compound  symmetry  case  functional  remark  highest phonon wavenumber at q = 0 (without LO–TO splitting) [cm⁻¹]  experimental value
K2NbSbO6  Fm-3m  -  r2SCAN  without LO-TO splitting  869  -
YAgGe2S4  P2/m  -  PET-OMat-S (machine-learned potential)  without LO-TO splitting  279  -
NiAs-type VS  -  -  r2SCAN  without LO-TO splitting  400  -
Cu3PSe4  P-43m  -  HSE06  without LO-TO splitting  379  -
alpha-PbO2  Pbcn  +1.2% [001]/[100] shear strain  PET-MAD-S 1.6 (machine-learned potential)  without LO-TO splitting  621  unstrained PbO2 (P42/mnm): highest zone-centre phonon = 653 cm⁻¹ (Raman)
SnSi2Ge3  Imm2  -  PBEsol  without LO-TO splitting  396  -
PbGe3C2  P3m1  at 5 GPa  LDA  without LO-TO splitting  693  -
V2Ni  Fmmm  -  PBEsol  without LO-TO splitting  293  -